Simulation summary

Crystal	Space group	Case	Functional	Remark	Result	observed
TaNbC	P3m1	P3m1 order with 33% unlike pairs	r²SCAN	-	electronic DOS in a window of about ±0.4 eV centered on the Fermi energy 0.305 states/eV per atom	-
α-CsPbI3	Pm-3m	-	AM05	doubtful: it includes the strain energy of another functional's geometry	formation energy from the elements -1.07 eV/atom	CsPbI3 (Pnma): formation enthalpy = -538.9 kJ/mol, or -1.117 eV/atom (solution calorimetry in DMSO)
HfSn3Se6S2	-	atomically thin sheet	r²SCAN	-	conduction band minimum below the vacuum level 5.84 eV	-
Hg3S2Se	I-4m2	-	GGA-PBEsol	-	crystal density 7.734 g/cm3; avg. NN distance r_NN 2.573 Å; lattice parameter a 4.228 Å; lattice constant c 17.89 Å; average Hg-site bond length (4 nearest neighbors) 2.588 Å	-
beta-TaNO	-	-0.8% biaxial strain parallel to (010)	LDA	-	volume 10.3 A^3/atom	unstrained TaNO (P21/c): volume = 10.76 Å³/atom (diffraction)
Cd4HgSe2Te3	Imm2, orthorhombic	-	GGA-PBEsol	-	formation energy from the elements -0.39 eV/atom	-
Mg2ZnCl6	C2/m, monoclinic	+2% (100) biaxial strain, out-of-plane dimension fixed	SevenNet-0+D3(BJ) (machine-learned potential)	-	energy relative to the unstrained structure 2.691 meV/atom; average in-plane stress (tensile positive) 0.907 GPa	-
Li2PbIn	Fm-3m	-	r²SCAN+rVV10	doubtful	electronic DOS in a window of about ±0.2 eV centered on the Fermi energy 0.340 states/eV per atom; mean carrier speed at the Fermi energy 11.48 10⁵ m/s	-
Nb2WMoSe8	Pmm2, orthorhombic	ε = -2.25% along [001], all other strain components zero	GGA-PBE	-	calculated E_g 0.00 eV	-
arsenolite (As2O3)	Fd-3m	-	r²SCAN+D3(BJ)	without LO-TO splitting	highest optical phonon frequency at Γ 796 1/cm	As2O3 (P21/c): highest zone-centre phonon = 814 cm⁻¹ (Raman)
MgZn5O6	P-4m2, tetragonal	uniaxial strain ∥ [100]: +1.5%	rigid-ion Morse (force field)	-	energy relative to the unstrained structure 0.760 meV/atom; uniaxial stress (tension positive) 1.348 GPa	-
cubic strontium tin oxide	Pm-3m, cubic	-	GW (G0W0 from LDA)	-	calculated E_g 2.59 eV	SrSnO3 (perovskite, Pnma): optical gap = 4.06 eV
chalcopyrite cadmium silicon diarsenide	I-42d, tetragonal	-	PBEsol+D3(BJ)	-	conduction-band effective mass 0.05 m₀	-
Pb2Si3C5	Cm, monoclinic	-	PET-OMat-S (machine-learned potential)	-	VRH shear modulus G 113.9 GPa; isotropic Young's modulus in the Voigt–Reuss–Hill (VRH) scheme 272.3 GPa	-
ordered ZnSe0.5Te0.5	P3m1, trigonal	uniaxial strain ∥ [0001]: -2.4%	PBE+D3(BJ)	-	directionally averaged hole effective mass (harmonic mean) 0.281 m₀	-
Hf4SnO10	C2/m	-	GGA-PBEsol	doubtful	directionally averaged hole effective mass (harmonic mean) 0.860 m₀	-
tetragonal lead(II) titanate	-	+1.5% biaxial strain parallel to (001)	GGA-PBEsol	-	volume 12.6 A^3/atom	unstrained PbTiO3 (P4mm): volume = 12.63 Å³/atom (diffraction)
Sc2InN3	C2/m, monoclinic	C2/m atomic arrangement with 39% mixed pairs	GGA-PBEsol	-	formation energy from the elements -1.31 eV/atom	-
Sc3In2Ga3	P-6m2, hexagonal	-	GGA-PBE	-	electronic DOS in a window of about ±0.2 eV centered on the Fermi energy 0.850 states/eV per atom	-
CdCl2-type nickelous chloride	-	under an applied pressure of 1.5 GPa	PET-OMat-S+D3(BJ) (machine-learned potential)	-	volume 18.5 A^3/atom	NiCl2 (R-3m) at ambient pressure: volume = 20.31 Å³/atom (diffraction)
RbPbBr3	Pm-3m	at 2 GPa	PW91	without LO-TO splitting	highest optical phonon frequency at Γ 136 1/cm	-
MnSiO3 (manganese(II) metasilicate)	R-3, rhombohedral	-	SevenNet-0 (machine-learned potential)	-	stiffness matrix element C44 42.50 GPa; Voigt-Reuss-Hill Poisson ratio ν_VRH 0.332; polycrystalline longitudinal elastic wave velocity v_l 7.834 km s⁻¹; transverse sound velocity v_t of the polycrystalline aggregate 3.933 km s⁻¹; elastic-constant Debye temperature T_D 612.0 K	-
half-Heusler LuNiSb	F-43m, cubic	-	MACE-MPA-0 (machine-learned potential)	without LO-TO splitting	highest optical phonon frequency at Γ 182 1/cm	-
InGaAlN3	P3m1, trigonal	-	rSCAN	-	conduction-band effective mass 0.17 m₀	-